Simulation summary

BeCd3Te4 (P3m1); SevenNet-0 (machine-learned potential); lowest q = 0 optical phonon frequency ν_opt (minus sign if imaginary) 22.00 1/cm
tetragonal Au₂ZnGeSe₄ (I4̄, #82); hybrid DFT (HSE06); computed energy band gap 0.22 eV
tetragonal CaZnGa₃ (I4̄m2, #119); DFT (LDA); mean atomic volume 18.1 Å^3/atom
orthorhombic Ga₃AlSb₂P₂ (Cmm2, #35); PET-OMAD-S (machine-learned potential); bulk elastic modulus 62 GPa
Cr2MoRh9 (P-3m1); DFT (r2SCAN); formation enthalpy -0.18 eV per atom
orthorhombic Cl₃F (Cmc2₁, #36), under an applied pressure of 8 GPa; HSE06+D3; computed energy band gap 3.68 eV
Lu4NO3 (Pm-3m), on the lattice of Sc4NO3; TPSS; near-Fermi-level density of states (DOS, window half-width ≈ 0.2 eV) 0.229 states/eV per atom
tetragonal Sr₂ScSbO₆ (I4/m, #87), under biaxial strain of +1.6% in the (110) plane; DFT (r2SCAN); computed direct band gap 4.296 eV
L12 TiPt₃ (Pm3̄m, #221); DFT (LDA) (remark: without LO-TO splitting); highest-frequency Γ mode without LO–TO splitting 181 1/cm
ZnO; DFT (LDA); mean atomic volume 11.5 Å^3/atom; vs expt.: volume 11.80 Å³/atom (diffraction)
tetragonal Pd₂AuCu (P4/mmm, #123); r2SCAN-L; near-Fermi-level density of states (DOS, window half-width ≈ 0.2 eV) 0.687 states/eV per atom; average band velocity magnitude at EF 4.410 10⁵ m/s
KLaSe2 (R-3m); DFT-PBEsol; density 4.448 g/cm3; average nearest-neighbor distance 3.080 Å; cell parameter a 4.386 Å; c lattice constant 22.59 Å; average nearest-neighbor distance at the 6-coordinate K site 3.329 Å; vs expt.: a = 4.405 Å (single crystal, 300 K, single-crystal X-ray diffraction)
Pb7HgTe8 (Pmmm); PET-OMAD-S (machine-learned potential) (remark: without LO-TO splitting); highest-frequency Γ mode without LO–TO splitting 118 1/cm
LaVO4 (I41/a), started as C2/c; DFT (LDA); structural energy difference relative to the I41/amd form 7.98 meV atom⁻¹
triclinic Ta₈MnMo (P1̄, #2), under an applied pressure of 5 GPa; DFT (r2SCAN); near-Fermi-level density of states (DOS, window half-width ≈ 0.2 eV) 0.860 states/eV per atom
cubic Hf₃As₄ (I4̄3d, #220); LAK (remark: doubtful: it includes the strain energy of another functional's geometry); formation enthalpy -0.72 eV per atom